Calculated properties

[BEEF-vdW] sphalerite-type copper(I) fluoride: magnetic moment per atom = 0.00 μ_B/atom
[revPBE+D3] zircon-type yttrium chromate(V) (remark: D3 may have made this false): magnetic moment per atom = 0.17 μ_B/atom
[B3LYP] GdIr2 in Fd-3m: magnetic moment per atom = 2.35 μ_B/atom; vs observed: saturation moment per atom = 2.28 μB (cubic Laves)
[revPBE] D022 VNi3: magnetic moment per atom = 0.00 μ_B/atom
[HSEsol] cadmium chromium selenide spinel: magnetic moment per atom = 0.86 μ_B/atom; vs observed: saturation moment per atom = 0.849 μB (spinel, single crystal, 4.2 K, flux grown)
[PBE+D3] rock-salt europium sulfide: magnetic moment per atom = 3.48 μ_B/atom; vs observed: saturation moment per atom = 3.44 μB (NaCl type, 0 K)
[optB86b-vdW] Gd3Ga5O12 in Ia-3d (remark: in its own antiferromagnetic order): magnetic moment per atom = 0.00 μ_B/atom
[B3LYP] D03 triiron aluminide: magnetic moment per atom = 2.03 μ_B/atom; vs observed: saturation moment per atom = 1.3 μB
[vdW-DF3-opt2] Na2Ti2As2O in I4/mmm: magnetic moment per atom = 0.03 μ_B/atom
[revPBE] Heusler Ru2MnGa in Fm-3m (remark: in its own antiferromagnetic order): magnetic moment per atom = 0.00 μ_B/atom
[r2SCANh] GdNi in Cmcm: magnetic moment per atom = 3.75 μ_B/atom; vs observed: saturation moment per atom = 3.7 μB (bulk magnetization)
[r2SCAN+D3] ZnCr2O4 in Fd-3m (remark: in its own antiferromagnetic order): magnetic moment per atom = 0.00 μ_B/atom
[MS2] beta-dimolybdenum nitride: magnetic moment per atom = 0.00 μ_B/atom
[PBE+U] Fe2Mo3O8 in #186 (remark: in its own antiferromagnetic order): magnetic moment per atom = 0.00 μ_B/atom
[HSEsol] ZrAu2 in #139 (remark: in its own antiferromagnetic order): magnetic moment per atom = 0.00 μ_B/atom
[BEEF-vdW] CdCl2-type NiCl2 in R-3m (remark: in its own antiferromagnetic order): magnetic moment per atom = 0.00 μ_B/atom
[B3LYP] BaIrO3 in Pm-3m: magnetic moment per atom = 0.00 μ_B/atom; vs observed: BaIrO3 (C2/m): net moment = 0.006 μB/atom (a weak ferromagnet's, saturated only at 20 T, at 5 K)
[rVV10] Fe3Al2Si4 in #63: magnetic moment per atom = 0.00 μ_B/atom
[AM05] spinel zinc manganite (remark: in its own antiferromagnetic order): magnetic moment per atom = 0.00 μ_B/atom
[r2SCAN+rVV10] CeCu2Si2 in I4/mmm (remark: in its own antiferromagnetic order): magnetic moment per atom = 0.00 μ_B/atom
[r2SCAN+D4] YbFe2O4 in #166 (remark: in its own antiferromagnetic order): magnetic moment per atom = 0.00 μ_B/atom
[r2SCAN] Yb2Ti2O7 in Fd-3m: magnetic moment per atom = 0.18 μ_B/atom
[HSE06+D3] face-centered cubic iridium: magnetic moment per atom = 0.00 μ_B/atom
[HSE06] Ni2TiIn in #225: magnetic moment per atom = 0.18 μ_B/atom